{"formula": "BaO6SrTi2", "sg": "P4/mmm, No. 123", "case": "+1.6% [001] uniaxial strain, lateral dimensions fixed", "xc": "AM05", "calculated VBM–CBM gap [eV]": 1.70, "measured": "Ba0.5Sr0.5TiO3 (alloy, Pm-3m): optical gap 3.2 eV (film, spin-coated at 8000 rpm on Si(100), annealed 850 C, reflectance Tauc plot)"}
{"formula": "TaTe4W", "case": "2D sheet, both in-plane lattice constants changed by +1.5%", "xc": "DFT (PBEsol)", "calculated VBM–CBM gap [eV]": 0.00}
{"formula": "NaHSO4", "sg": "P21/c", "case": "+3.6% shear strain between [100] and [010]", "xc": "HSE06@PBE", "calculated VBM–CBM gap [eV]": 7.79}
{"formula": "β-PbO2", "sg": "P42/mnm", "xc": "DFT (PBE)", "calculated VBM–CBM gap [eV]": 0.00, "measured": "optical gap 1.7 eV (β)"}
{"formula": "W3MoSe8", "sg": "P-6m2", "xc": "GFN1-xTB (tight binding)", "calculated VBM–CBM gap [eV]": 1.10}
{"formula": "Nb2O9Pb3Sn", "sg": "P-3m1, No. 164", "xc": "PBE0", "calculated VBM–CBM gap [eV]": 2.77}
{"formula": "CdCu2O4Sn", "sg": "C2/m, No. 12", "case": "ε_biax = -1.2% in the (100) plane", "xc": "PBE+D3", "calculated VBM–CBM gap [eV]": 0.00}
{"formula": "Cs3AgO", "sg": "P63/mmc", "case": "-2% biaxial strain in the (10-10) plane", "xc": "DFT-LDA", "calculated VBM–CBM gap [eV]": 1.18}
{"formula": "CdPbTe2", "sg": "P3m1, No. 156", "case": "external pressure of 2 GPa", "xc": "mBJ", "calculated VBM–CBM gap [eV]": 1.04}
{"formula": "PdNi2", "sg": "P-3m1", "xc": "DFT (PBEsol)", "calculated VBM–CBM gap [eV]": 0.00}
{"formula": "rhombohedral KNbO3", "sg": "R3m, No. 160", "case": "external pressure of 2 GPa", "xc": "WC", "calculated VBM–CBM gap [eV]": 1.93}
{"formula": "ordered TlCl0.5I0.5", "sg": "Amm2, No. 38", "xc": "HSE06 hybrid DFT", "calculated VBM–CBM gap [eV]": 2.21}
{"formula": "O3PbSi", "sg": "Pm-3m, No. 221", "case": "[001]–[110] shear strain: +6.75%", "xc": "HSE06 hybrid DFT", "calculated VBM–CBM gap [eV]": 2.71}
{"formula": "La2O8PTa", "sg": "Cm, No. 8", "xc": "PBEsol0", "calculated VBM–CBM gap [eV]": 4.73}
{"formula": "TaMoN2", "sg": "P-6m2", "xc": "r²SCAN+rVV10", "calculated VBM–CBM gap [eV]": 0.00}
{"formula": "Co3PtSi4", "sg": "R3, No. 146", "xc": "r2SCAN meta-GGA", "calculated VBM–CBM gap [eV]": 0.00}
{"formula": "Pb3Si5", "sg": "Pmm2, No. 25", "xc": "RPBE", "calculated VBM–CBM gap [eV]": 0.00}
{"formula": "CdZnS2", "sg": "P-4m2", "case": "at 3 GPa", "xc": "HSEsol", "calculated VBM–CBM gap [eV]": 2.59}
{"formula": "CeOTe", "sg": "P3m1", "case": "-1.6% biaxial strain in the (11-20) plane", "xc": "DFT (PBE)", "calculated VBM–CBM gap [eV]": 0.00}
{"formula": "BaAl2ZrO6", "sg": "R32", "xc": "DFT-LDA", "calculated VBM–CBM gap [eV]": 3.12}
{"formula": "GaP", "sg": "R-3m, No. 166", "xc": "PBE0@PBE", "calculated VBM–CBM gap [eV]": 2.07, "measured": "GaP (F-43m): band gap 2.25 eV (p-type)"}
{"formula": "O4SiZr", "sg": "P-4m2, No. 115", "case": "external pressure of 3 GPa", "xc": "PBE0@PBE", "calculated VBM–CBM gap [eV]": 4.60, "measured": "O4SiZr (I41/amd) at ambient pressure: band gap 7.1 eV (estimate from synchrotron-excited luminescence spectra)"}
{"formula": "ordered AlAs0.5Sb0.5", "sg": "R3m, No. 160", "case": "ε_biax = +2.4% in the (10-10) plane", "xc": "LAK", "calculated VBM–CBM gap [eV]": 0.71}
{"formula": "wurtzite SeZn", "sg": "P6_3mc, No. 186", "xc": "HSE06+D3(BJ)", "calculated VBM–CBM gap [eV]": 2.55, "measured": "band gap 2.8 eV (wurtzite, 300 K, direct)"}
{"formula": "KLaO6Ti2", "sg": "Amm2, No. 38", "case": "+2% [001] uniaxial strain, lateral dimensions fixed", "xc": "mBJ", "calculated VBM–CBM gap [eV]": 3.14}
{"formula": "ordered Hf0.75Zr0.25O2", "sg": "P-4m2, No. 115", "xc": "HSE06@PBE", "calculated VBM–CBM gap [eV]": 6.41}
{"formula": "ordered Ge0.25Si0.75O2", "sg": "C2/m, No. 12", "xc": "GW (G0W0 from PBE)", "calculated VBM–CBM gap [eV]": 6.15}
{"formula": "MoS2Se2W", "sg": "P3m1, No. 156", "case": "+1% uniaxial deformation along [11-20]", "xc": "GLLB-SC", "calculated VBM–CBM gap [eV]": 1.13, "measured": "MoS2Se2W (alloy, P63/mmc): optical gap 1.74 eV (nanostructure, UV-Vis absorbance)"}
{"formula": "LiPO2", "sg": "R-3m", "xc": "MS2", "calculated VBM–CBM gap [eV]": 0.68}
{"formula": "CrI3", "case": "2D sheet", "xc": "HSEsol", "calculated VBM–CBM gap [eV]": 2.07}
{"formula": "As3GaIn2", "sg": "Imm2, No. 44", "case": "same cell size and shape as In2GaP3", "xc": "DFT (PBE)", "calculated VBM–CBM gap [eV]": 0.45}
{"formula": "F3La2N3Y2", "sg": "Pm, No. 6", "xc": "HSE06@PBE", "calculated VBM–CBM gap [eV]": 2.34}